| formula | symmetry | theory | static permittivity | measured |
|---|---|---|---|---|
| CsBr3 | Pnma, no. 62 | r2SCAN+rVV10 | 6.4 | - |
| LuAlF6 | P42/mcm | DFT-r2SCAN | 11.9 | - |
| Mg3TeO6 | R3 | DFT-r2SCAN | 9.0 | - |
| Lu2S3 | Pnma, no. 62 | r2SCAN+rVV10 | 17.0 | - |
| NaCdPO4 | Pnma, no. 62 | r2SCAN+rVV10 | 6.6 | - |
| eringaite (Ca3Sc2Si3O12) | - | DFT-r2SCAN | 10.8 | - |
| MgTlAs | F-43m, no. 216 | r2SCAN+rVV10 | 124.1 | - |
| Sb2S3 | P2_1/m, no. 11 | r2SCAN+rVV10 | 82.2 | Sb2S3 (stibnite, Pnma): static permittivity = 15 (in the basal plane, 298 K, at 1 kHz) |
| Sc2Cr3O12 | Pbcn, no. 60 | DFT-r2SCAN | 11.3 | - |
| Lu2(CN2)Cl4 | C2/m | r2SCAN+D4 | 6.1 | - |
| LuScW2N6 | Cm, no. 8 | r2SCAN+rVV10 | 59.6 | - |
| CaB2O4 | C2, no. 5 | DFT-r2SCAN | 7.6 | - |
| K2MoSe4 | Pnma, no. 62 | r2SCAN+rVV10 | 9.4 | - |
| cubic Sr2Si | Fm-3m, no. 225 | DFT-r2SCAN | 16.1 | - |
| NaBe4TaO7 | F-43m, no. 216 | DFT-r2SCAN | 15.2 | - |
| SiNCl | Pmmn | r2SCAN+D4 | 6.4 | - |
| ScOF | R-3m | r2SCAN+D4 | 16.5 | - |
| LaSbSiO6 | P312, no. 149 | DFT-r2SCAN | 14.1 | - |
| TlInS2-III | - | r2SCAN+rVV10 | 32.6 | TlInS2 (C2/c): static permittivity = 16 (single crystal, along c, approximate, weakly dependent on temperature and frequency) |
| BiCdSe2Cl | C2/m, no. 12 | r2SCAN+rVV10 | 29.5 | - |
| Hf(CN2)2 | Pnnm, no. 58 | r2SCAN+rVV10 | 14.9 | - |
| La2MgTiO6 | P21/c | DFT-r2SCAN | 32.0 | static permittivity = 27.6 (complex perovskite, at microwave frequency) |
| Li2PbO3 | C2/c | DFT-r2SCAN | 27.6 | - |
| rhombohedral CsPbF3 | - | DFT-r2SCAN | 13.6 | - |
| Li3VO4 | P6_3mc, no. 186 | DFT-r2SCAN | 6.4 | Li3VO4 (Pmn21): static permittivity = 6.65 (powder, microwave dielectric measurement) |
| Ba4H4ICl3 | P4mm, no. 99 | r2SCAN+rVV10 | 8.6 | - |
| Ti2O3(C2O4) | C2/m, no. 12 | r2SCAN+D4 | 18.0 | - |
| BiThO3(IO3) | Pca2_1, no. 29 | r2SCAN+D4 | 30.5 | - |
| Na2O2 | P-62m, no. 189 | DFT-HSE06 | 5.8 | - |
| low-cristobalite GaPO4 | - | r2SCAN+rVV10 | 4.9 | GaPO4 (low-temperature form, point group 32, P3121): static permittivity = 6.1 (single crystal, along a, 298 K, unclamped, at 1 kHz) |
| AcScO3 | R3m, no. 160 | r2SCAN+rVV10 | 16.5 | - |
| NaBiS2 | R-3m, no. 166 | DFT-r2SCAN | 50.0 | - |